Simulation summary

r²SCAN run on ordered CuScS1.5Te0.5 (space group C2) finished: electron effective mass = 0.58 mₑ
PBEsol run on KMgCuSe2 (space group P2/c), at 6 gigapascals finished: orientationally averaged electronic relative permittivity εr,∞ = 6.116, polarization-averaged long-wavelength refractive index = 2.473
PET-OMAD-S+D3(BJ) (machine-learned potential) run on I8Br3Cl (space group P1) finished: Voigt–Reuss–Hill shear modulus = 6.37 GPa, Young's modulus (Voigt–Reuss–Hill average) = 16.37 GPa, largest normal-mode wavenumber at the simulation cell's Brillouin-zone center = 226.7 cm⁻¹, excess enthalpy over a mechanical mixture of P1 I2Br and P1 I2Cl = 3.191 meV atom⁻¹, VRH Poisson's ratio = 0.285
rVV10 run on ordered InSbTe1.5Se1.5 (space group Pm) finished: mean nearest-neighbour (NN) distance of tellurium for a coordination number of 3 = 3.017 Å, mean nearest-neighbour (NN) distance of selenium for a coordination number of 3 = 2.862 Å
DD-RSH-CAM+SOC run on Sr2InSbO6 (space group C2/m) finished: calculated E_gap = 5.08 eV; vs experiment: Sr2InSbO6 (P21/c): optical gap = 4.0 eV (roughly, leaving aside a weak absorption at lower energies, at room temperature, by diffuse reflectance, on a powder)
HSE06 run on NaCa2InBr6 (space group R3) finished: calculated E_gap = 4.20 eV
HSE06 run on Y2CS (space group R3m) finished: calculated E_gap = 1.07 eV
PBEsol run on Cs4BeSb2 (space group R-3m) finished: Debye temperature from elastic wave velocities = 103.2 K
HSE06 run on Mg2GeO4 (space group Imma), +1% uniaxial strain along [001] finished: maximum first-shell Mg–neighbour separation r_max = 2.143 Å, strain averaged over the two transverse directions = -0.252 %
revTPSS run on wurtzite aluminum nitride, biaxially strained by -2.25% in the (11-20) plane finished: calculated minimum direct band gap = 4.224 eV; vs experiment: unstrained AlN (wurtzite, P63mc): band gap = 6.1 eV (single crystal, 1.7 K, optical reflectance plus estimated exciton binding energy)
MS1 run on Cu3Sb (tricopper antimonide) (space group P63/mmc) finished: volume per atom = 14.2 Å3/atom
r²SCAN run on Ni3In (space group P63/mmc), under uniaxial strain of -2.4% in the [1-100] direction (remark: without LO-TO splitting) finished: highest phonon wavenumber at q = 0 (without LO–TO splitting) = 273 cm⁻¹
PBEsol run on Sr4SbTe2Cl (space group I4/mmm), +2.4% biaxial strain in (100), no Poisson relaxation finished: calculated minimum direct band gap = 1.106 eV
PBEsol run on TiTa3Si2 (space group Fmm2), +1.5% biaxial strain in the (001) plane, other dimensions held finished: DOS within ~0.2 eV of EF = 0.625 states/eV per atom, strain-induced change in total energy = 10.45 meV atom⁻¹, ⟨σ∥⟩ (tension positive) = 6.849 GPa
PBEsol run on Ti2AgCu (space group P4mm) finished: lowest zone-centre optic mode frequency (negative when imaginary) = 153.9 cm⁻¹, phonon-limited basal-plane resistivity at room temperature = 16.01 μΩ·cm, phonon resistivity ρph parallel to c at room temperature = 23.95 μΩ·cm, λ = 0.261, mean free path le of conduction electrons at room temperature = 7.150 nm
SevenNet-l3i5 (machine-learned potential) run on Ti3Sn (space group Pm-3m) (remark: without LO-TO splitting) finished: highest phonon wavenumber at q = 0 (without LO–TO splitting) = 187 cm⁻¹
r²SCAN run on TiSi2-type titanium digermanide, biaxially strained by -0.5% in the (001) plane finished: volume per atom = 15.7 Å3/atom; vs experiment: unstrained TiGe2 (Fddd): volume = 15.97 Å³/atom (diffraction)
vdW-DF-cx run on Y3NiLi2Al3 (space group P-62m) finished: net magnetization = 0.00 Bohr magnetons per atom
r²SCAN run on Mg7Se6Te (space group R3m) finished: electron effective mass = 0.22 mₑ
PBEsol run on BeZnTeSe (space group P1) (remark: doubtful: it relaxed to a cell whose proportions differ from the given one's by over 8%) finished: ΔHf = -0.49 eV atom⁻¹
evGW@r2SCAN run on Li3AgCl4 (space group R3m), biaxially strained by +2% in the (0001) plane finished: calculated E_gap = 5.98 eV
rigid-ion Morse (force field) run on rock-salt strontia (space group Fm-3m), under +1.2% shear between [001] and [110] finished: lowest zone-centre optic mode frequency (negative when imaginary) = 295.7 cm⁻¹
HISS run on LuInV2O8 (space group I-4m2) finished: volume per atom = 12.3 Å3/atom
rVV10 run on Pt3TeSSe4 (space group P3m1), biaxially strained by -1% in the (0001) plane (remark: without LO-TO splitting) finished: highest phonon wavenumber at q = 0 (without LO–TO splitting) = 273 cm⁻¹